DFT results

We ran DFT-PBEsol on SrGa₅ [P6/mmm] and found that its volume is 20.3 Å³ per atom.

We ran DFT-r2SCAN on dipotassium disulfide [P6̄m2] and found that its volume is 30.6 Å³ per atom.

When Cs₂AuCl [Cmcm] is calculated with DFT-HSE06, the volume is 43.6 Å³ per atom.

When CsRbLiInH6 [P3m1] is calculated with r2SCAN+SOC, the volume is 17.1 Å³ per atom.

We ran DFT-PBEsol on Ga2SeTe2 [Imm2] (at 2 GPa) and found that its volume is 27.1 Å³ per atom.

When Ag2CuSbTe4 [I-42m] is calculated with PET-OMAD-S (machine-learned potential), the volume is 30.5 Å³ per atom.

When Hg₂STe [P4̄m2] is calculated with PBEsol+D3(BJ), the volume is 28.9 Å³ per atom.

We ran MACE-MPA-0 (machine-learned potential) on SrAu₂SiSSe₃ [P1] and found that its volume is 27.5 Å³ per atom.

When V₃CuN [Pm3̄m] is calculated with DFT-HSE06, the volume is 11.5 Å³ per atom.

When LuSc₃O₆ [R3̄] is calculated with DFT-r2SCAN, the volume is 12.9 Å³ per atom.

We ran DFT-HSE06 on HfTiAu2 [P4mm] (-2.25% biaxial strain in the (001) plane) and found that its volume is 17.7 Å³ per atom.

We ran DFT-HSE06 on zinc(II) oxide [R3m] and found that its volume is 11.9 Å³ per atom. Measurements on ZnO (P63mc) find a volume of 11.90 Å³/atom (298 K, diffraction).

When RhZr2 [I4/mcm] is calculated with DFT-HSE06, the volume is 19.9 Å³ per atom.

When Pd₂NiSi₆ [P3̄m1] is calculated with DFT (LDA), the volume is 14.7 Å³ per atom.

We ran BEEF-vdW on Nb₅Pb [Cmmm] and found that its volume is 19.1 Å³ per atom.

We ran DFT-PBEsol on Na₂PbSb₂ [Ibam] and found that its volume is 32.4 Å³ per atom.

When CdZn₂SeTe₂ [P2] is calculated with SCAN+rVV10, the volume is 25.2 Å³ per atom.

We ran DFT-r2SCAN on ScInAl₂N₄ [C2/m] (at 6 GPa) and found that its volume is 9.9 Å³ per atom.

When beta-lithium antimonide is calculated with PET-OMAD-S (machine-learned potential), the volume is 17.0 Å³ per atom. In the lab, Li3Sb (Fm-3m) shows a volume of 17.64 Å³/atom (diffraction).

We ran DFT-PBEsol on TiCu₂ [P4/nmm] and found that its volume is 13.0 Å³ per atom.

We ran mBEEF on PbSbNO₂ [Ima2] and found that its volume is 13.5 Å³ per atom.

We ran DFT-PBEsol on Nb₂WCN₂ [Amm2] and found that its volume is 10.6 Å³ per atom.

We ran MACE-MPA-0 (machine-learned potential) on YbPdAu₄ [F4̄3m] and found that its volume is 19.6 Å³ per atom.

We ran DFT-PBEsol on B2 VRu [Pm3̄m] (+1.5% biaxial strain in the (110) plane) and found that its volume is 13.3 Å³ per atom. Experiment gives unstrained VRu (Pm-3m) a volume of 13.50 Å³/atom (diffraction).

When CdHg2ZnTe3S [Cm] is calculated with rev-vdW-DF2, the volume is 32.2 Å³ per atom.

When BaIn2P2 [R-3m] is calculated with DFT-r2SCAN, the volume is 28.1 Å³ per atom. In experiments on BaIn2P2 (P21/m), the volume is 26.92 Å³/atom (90 K, diffraction).

We ran PET-OMAD-S (machine-learned potential) on RhPt₂ [P3̄m1] and found that its volume is 14.5 Å³ per atom.

When VCoGe [P63/mmc] (-1.6% biaxial strain in the (0001) plane) is calculated with AM05, the volume is 11.9 Å³ per atom.

When potassium aluminum molybdate [P3̄m1] is calculated with DFT-HSE06, the volume is 16.1 Å³ per atom.

When LiTiNO [P-6m2] is calculated with MACE-MPA-0 (machine-learned potential), the volume is 10.3 Å³ per atom.

When AgZn₂GaSe₄ [I4̄2m] (+2.4% uniaxial strain along [110]) is calculated with DFT-HSE06, the volume is 24.3 Å³ per atom.

When Mg₂La₄TlGaN₂ [I4/mmm] is calculated with PET-OMat-S (machine-learned potential), the volume is 23.5 Å³ per atom.